First-principles data

AM05 predicts that Ge2InNbO6 in Amm2 (remark: doubtful: it includes the strain energy of another functional's geometry) has an E_form of -1.77 eV atom⁻¹.
DFT-r2SCAN predicts that HfZr₅N₆ in Pmmm (remark: doubtful: it includes the strain energy of another functional's geometry) has an E_form of -1.99 eV atom⁻¹.
Experiment gives CoSi (P213) a formation enthalpy of -100 kJ/mol (298 K). DFT-PBEsol gives B2 cobalt monosilicide an E_form of -0.50 eV atom⁻¹.
PET-MAD-S 1.6 (machine-learned potential) gives a nanosheet of ReWS₄ an E_form of -0.66 eV atom⁻¹.
MACE-MPA-0 (machine-learned potential) predicts that Be₃CdSeTe₃ in Pmm2 has an E_form of -0.45 eV atom⁻¹.
DFT (LDA) predicts that WTaS₃Se in P3m1 (remark: doubtful: it includes the strain energy of another functional's geometry) has an E_form of -1.06 eV atom⁻¹.
As measured, TeO2 (P43212) has a formation enthalpy of -325.5 kJ/mol (298 K). SevenNet-0 (machine-learned potential) predicts that paratellurite (tellurium(IV) oxide) has an E_form of -1.07 eV atom⁻¹.
DFT-PBEsol predicts that a nanosheet of ordered Hf₀.₅Zr₀.₅BiBr has an E_form of -0.65 eV atom⁻¹.
MACE-MPA-0 (machine-learned potential) predicts that Ti₂SnSrS₆ in P4/mmm has an E_form of -1.09 eV atom⁻¹.
DFT-PBEsol gives a nanosheet of CuMgClBr₃ an E_form of -1.06 eV atom⁻¹.
DFT-PBE predicts that Cu₅Mo in R-3c has an E_form of 0.28 eV atom⁻¹.
DFT-PBE predicts that MoNbS₂Se₂ in P-6m2 (remark: doubtful: it includes the strain energy of another functional's geometry) has an E_form of -0.86 eV atom⁻¹.
PET-OMat-S (machine-learned potential) gives Al₃P₂As in Imm2 an E_form of -0.58 eV atom⁻¹.
MACE-MPA-0 (machine-learned potential) gives RhMn in Pm-3m an E_form of -0.23 eV atom⁻¹.
DFT-PBEsol predicts that VEr in P-6m2 has an E_form of 0.63 eV atom⁻¹.
In experiments on LiBF4 (P3121), the formation enthalpy is -1843 kJ/mol (298.15 K, National Bureau of Standards critical evaluation of thermochemical measurements). DFT-PBEsol gives lithium fluoroborate (LiBF₄) in Cmcm an E_form of -2.98 eV atom⁻¹.